According to PET-OMAD-S (machine-learned potential), MnP-type nickel monogermanide (+2% biaxial strain in the (001) plane, other dimensions held) has an energy relative to the unstrained structure of 10.90 meV/atom and an average in-plane normal stress (+ tensile, − compressive) of 6.329 GPa.
According to Stillinger-Weber (force field), Hg$_{7}$S$_{2}$Te$_{5}$ [R3m, #160] (remark: without LO-TO splitting) has a highest phonon wavenumber at q = 0 (without LO–TO splitting) of 318 cm-1.
At the optB88-vdW level, Ca3Mg2Cu2As4 [P-3m1] shows a formation energy from the elements of -0.95 eV/atom.
According to PBEsol, V$_{2}$WTaGeSi [Pm, #6] has a formation energy from the elements of -0.37 eV/atom.
According to PBEsol+DMFT, ZnFe$_{2}$RuC [P4/mmm, #123] (+1.2% uniaxial strain along [001]) has a calculated band gap of 0.00 eV.
At the r²SCAN level, HfTi2Si3 [P-1] shows a density of states within about 0.4 eV of the Fermi energy of 0.398 states/eV per atom and an energy relative to the C2 ordering of -1.647 meV/atom.
At the PBEsol level, Au$_{2}$Ni [C2/m, #12] (at 8 GPa) shows a magnetization M of 0.08 μ_B/atom.
At the MGGAC level, Sn$_{2}$Rh [I4/mcm, #140] (+2% biaxial strain in the (110) plane) shows a density of states within about 0.2 eV of the Fermi energy of 0.396 states/eV per atom.
At the PBEsol level, LaLiCdAs2 [P3m1] (+1.5% biaxial strain in the (0001) plane, other dimensions held) (remark: doubtful) shows a m$_{e}$* of 0.18 mₑ.
According to rev-vdW-DF2, PtSnTiS$_{6}$ [R3, #146] has a calculated band gap of 0.53 eV.
According to HSE06, Ta5Nb3N8 [Amm2] has a formation energy from the elements of -1.23 eV/atom.
According to HSE06, distrontium stannate (Sr$_{2}$SnO$_{4}$) [P4$_{2}$/ncm, #138] (+1% uniaxial strain along [001]) has a calculated band gap of 4.57 eV. Experiment gives unstrained Sr2SnO4 (Cmce) an optical gap of 4.6 eV (roughly, at an unstated temperature, by optical absorption).
At the r²SCAN level, CuAgNiCo [Pmm2, #25] shows a bulk modulus B$_{0}$ of 153 GPa.
According to MACE-MPA-0 (machine-learned potential), In$_{2}$AgSc [P4/mmm, #123] (P4/mmm order with 67% unlike pairs) has a cell volume per atom of 21.7 Å³ per atom.
According to HSE06, ordered In$_{0.5}$Ga$_{2.5}$PBi$_{2}$ [P3m1, #156] (remark: doubtful: it includes the strain energy of another functional's geometry) has a formation energy from the elements of -0.04 eV/atom.
According to PBEsol, Co$_{3}$RuGeSi$_{3}$ [R3, #146] (-3% biaxial strain in the (0001) plane) has a cell volume per atom of 11.2 Å³ per atom.